PBE+D2 predicts that the (100) surface of NaNO2 (Imm2) (5.3 Å film) (remark: doubtful: it includes the strain energy of another functional's geometry) has an E_surf of 0.32 J/m².
HSE06@PBE predicts that ordered In0.5Al0.5Sb(11-20) (R3m) (slab thickness = 9.1 Å) has a theoretical minimum direct band gap of 1.489 eV.
HSE06 predicts that the (001) surface of rutile TiO2 (P42/mnm) (7.3 Å film) has a theoretical minimum direct band gap of 3.285 eV. Experimentally, bulk TiO2 (rutile, P42/mnm) has a smallest direct gap of 3.2 eV.
PBEsol predicts that an atomically thin sheet of α-PbO (P4/nmm) (layer count 3) has a theoretical bandgap energy of 1.57 eV. Measurements on bulk PbO (tetragonal alpha-PbO, P4/nmm) find a band gap of 1.9 eV (optical measurement).
PBE predicts that the (001) surface of rutile HfO2 (P42/mnm) (14.6 Å film) has an E_surf of 1.78 J/m².
PBE gives ferroelectric orthorhombic ZrO2(100) (slab thickness = 10.5 Å) an electron affinity of 3.61 eV. As measured, ZrO2 (phase not stated) has an electron affinity of 2.07 eV.
LDA predicts that the point defect S_{P} (next to 4 Al) in InAlPSb (P-4m2) (1 out of 8) (remark: doubtful: it includes the strain energy of another functional's geometry) has a substitution energy E_sub of -0.26 eV.
PBEsol gives PtS2(001) (Pa-3) (slab thickness = 8.7 Å) (remark: doubtful: the cells may differ in a second way, such as a distortion that only some of them made, so their differences needn't come from the stated change) an electron affinity of 4.96 eV.
LDA predicts that ordered Si0.5Ge0.25Sn0.25(11-20) (R3m) (6.1 Å film with H-terminated surfaces) (remark: doubtful: it includes the strain energy of another functional's geometry) has an E_surf with the bulk solid and H2 molecules as reference states of 0.041 J/m².
PBEsol predicts that Ta3CN2(010) (Ama2) (slab thickness = 13.6 Å) has a DOS near EF (about ±0.2 eV) of 0.382 states/eV per atom.
LDA gives B1 CdO(001) (slab thickness = 9.4 Å) a theoretical bandgap energy of 0.00 eV. In experiments on CdO (Fm-3m), the optical gap is 2.3 eV (undoped).
AM05 predicts that L12-ordered Au3Ag(111) (slab thickness = 9.4 Å) (remark: doubtful: it includes the strain energy of another functional's geometry) has an E_surf of 1.15 J/m².
PBE predicts that an atomically thin sheet of As2Sb2Se3Te3 has a lattice parameter a of 3.998 angstrom, a unit-cell edge length b of 24.29 angstrom and a separation of the outermost nuclei along the surface normal of 4.013 angstrom.
LAK gives an atomically thin sheet of SnBiSbTe4 a theoretical maximum bandgap in the neighbourhood of the Fermi energy of 0.827 eV and a theoretical E_LUMO − E_HOMO of 0.827 eV.
optB88-vdW gives the (110) surface of NbMo (I41/amd) (9.0 Å film) (remark: doubtful: the average over energy may be far from the value at the Fermi level itself, and can even change the other way) a DOS near EF (about ±0.2 eV) of 0.887 states/eV per atom.
r2SCAN+D3(BJ)-ATM predicts that SrHfTe6 (Amm2) (remark: doubtful: it includes the strain energy of another functional's geometry) has a formation energy of -0.72 eV atom⁻¹.